DFT results

TaCoCuAl in F-43m, manganese dopant on a cobalt site (Mn(Co)), 1 of 8 replaced | PBEsol (remark: doubtful) | energy of substitution 0.8 eV
WSnS4 in P-3m1, neutral sulfur-on-tungsten antisite (S(W)), cell size N_atoms = 48 | CAM-B3LYP | computed gap between the highest occupied and lowest unoccupied levels 0.000 eV
KMoPO5Cl in P4/nmm | rMS-RPBEl | magnetic moment 0.1 Bohr magnetons per atom
Al5P4Sb in Cm | HSE06 | unit cell dimension a 13.14 Å | lattice constant b 3.966 Å | lattice constant c 9.714 Å | crystallographic density D_x 2.869 g/cm3 | mean nearest-neighbour distance 2.396 Å | angle β between the conventional lattice vectors a and c 119.5 deg
LiO8 in P-1, sodium dopant on a lithium site (Na(Li)), 1 of 4 replaced | r2SCAN (remark: doubtful: it includes the strain energy of another functional's geometry) | energy of substitution 0.2 eV
Ca4Mg in P-421c, (001) surface plane, slab thickness = 11.5 Å | HSE06 (remark: doubtful: the k-mesh, or the interpolation on it, may be too coarse) | workfunction 2.8 eV
Ti3Ru2Au in P4/mmm, neutral missing gold atom (v(Au)), cell size N_atoms = 24 | r2SCAN | mean outward displacement of first-shell atoms from the defect site -0.036 Å | largest displacement magnitude among host-lattice atoms 0.061 Å
NaCdAs in F-43m | r2SCAN | mean atomic volume 23 Å³ per atom [experiment: NaCdAs (Pnma): volume 22.71 Å³/atom (diffraction)]
MnV2S6 in C2/m, 2D sheet, layer number N = 1 | rVV10 (remark: doubtful) | formation enthalpy -0.8 eV/atom
gallium trifluoride (GaF3) in Cmcm, neutral missing fluorine atom (v(F)) (site 4 of 4), cell size N_atoms = 24 | PBEsol | net μ_spin per cell 0.958 μB | largest local magnetic moment (spin contribution) 0.135 μB
PtIn2 in I4/mcm | HSEsol+SOC | computed E_gap 0.0 eV
strontium titanium oxide (SrTiO3) in R-3 | MS0 | computed smallest direct gap 4.347 eV [experiment: SrTiO3 (perovskite, Pm-3m): smallest direct gap 3.75 eV (ellipsometry)]